Simulation summary

FeMnSSe (R3m), (10-10) plane strained biaxially by -2.4% by DFT-PBEsol -> net spin moment 1.24 μB per atom
lithium manganese dioxide (Pmmn), (010) plane strained biaxially by +1% by LAK -> net spin moment 0.00 μB per atom
D03 Mn3Ge by DFT-PBEsol (remark: doubtful) -> net spin moment 0.26 μB per atom; vs measured: Mn3Ge (D0_22, I4/mmm): saturation moment per atom = 0.23 μB (298 K, composition Mn3.4Ge)
6H-LiBa3Ru2O9 by DFT-r2SCAN (remark: not the ground state) -> net spin moment 0.33 μB per atom
FeB (Pnma), -4.5% uniaxial strain along [100] by DFT-PBE -> net spin moment 0.52 μB per atom; vs measured: unstrained FeB (beta-FeB type, Pnma): saturation moment per atom = 0.55 μB (4 K, magnetometry)
WMn22B6 (F-43m) by DFT-PBE -> net spin moment 0.58 μB per atom
hexagonal ferrous selenide by PBE+D2 -> net spin moment 1.10 μB per atom
Cr2Nb2C3Si (P3m1), (0001) plane strained biaxially by -0.5% by DFT (LDA) -> net spin moment 0.13 μB per atom
KMnAs (P4/nmm) by DFT (LDA) -> net spin moment 0.00 μB per atom
zircon-type thulium orthovanadate by DFT-r2SCAN -> net spin moment 0.33 μB per atom
InMn2AlSn2 (P4mm), AFM stacking of FM (110) layers by DFT-PBE -> net spin moment 0.00 μB per atom
MnGeO4 (Cmmm) by LDA+U (remark: not the ground state) -> net spin moment 0.50 μB per atom
BaSrRu2O6 (Imm2) by LAK -> net spin moment 0.40 μB per atom
LaMnFeGe2 (I-4m2), uniaxially strained by +3% along [110] by DFT-PBE (remark: doubtful) -> net spin moment 0.39 μB per atom
IrCoAgAl (F-43m) by DFT-r2SCAN -> net spin moment 0.43 μB per atom
NiFe (C2/m), uniaxially strained by +0.8% along [001] by DFT-PBE -> net spin moment 1.63 μB per atom; vs measured: unstrained Fe0.5Ni0.5 (alloy, Fm-3m): saturation moment per atom = 1.65 μB (magnetisation)
HfVO4 (I-4m2), (001) plane strained biaxially by -1% by DFT-PBE -> net spin moment 0.17 μB per atom
AlNi (R-3m), keeping the AlCu lattice by DFT (LDA) -> net spin moment 0.00 μB per atom
Y2FeAlO6 (Fm-3m), at 10 GPa by DFT-PBE -> net spin moment 0.10 μB per atom
Co9Ag2Cu (Pm) by DFT-PBEsol -> net spin moment 1.20 μB per atom
FeNbAs2Cl2 (P-6m2), spins alternating (10-10) planes by DFT-PBEsol -> net spin moment 0.00 μB per atom
CoAgCuPd (P3m1), +0.8% biaxial strain in the (0001) plane by DFT-PBE -> net spin moment 0.50 μB per atom
NiIrCo (P3m1), +3% shear deformation between [0001] and [11-20] by DFT-PBEsol (remark: doubtful) -> net spin moment 0.00 μB per atom
RhCoPt2 (C2/m) by DFT-r2SCAN -> net spin moment 0.95 μB per atom